Calculated properties

crystal & symmetry & case & lab value & method & result \\
\hline
cubic diamond (C) & - & -1% equibiaxial strain in (001) & unstrained C (diamond, Fd-3m): band gap = 5.5 eV & DFT-PBE & calculated band gap 4.37 eV \\
trigonal ordered Ga$_{0.5}$Al$_{0.5}$N & P3m1 & +1.2% equibiaxial strain in (0001) & - & HSE06@PBE & calculated band gap 4.05 eV \\
hexagonal C1 Mo1 Zr2 & P6$_{3}$/mmc & - & - & PET-OMat-S (machine-learned potential) & lowest optical phonon at the zone centre (negative if imaginary) -32.14 cm⁻¹ \\
zinc blende GaAs & - & P = 6 GPa & GaAs (F-43m) at ambient pressure: Poisson's ratio = 0.24, longitudinal speed of sound = 5.24 km/s, transverse speed of sound = 3.35 km/s (single crystal, 300 K, piezoelectrically active shear mode); GaAs (zincblende, F-43m) at ambient pressure: Debye temperature = 345 K (0 K, from elastic constants) & DFT-PBEsol & Poisson's ratio (Hill average) 0.298; longitudinal speed of sound in a polycrystal 5.252 km/s; transverse speed of sound in a polycrystal 2.817 km/s; elastic Debye temperature 339.0 K \\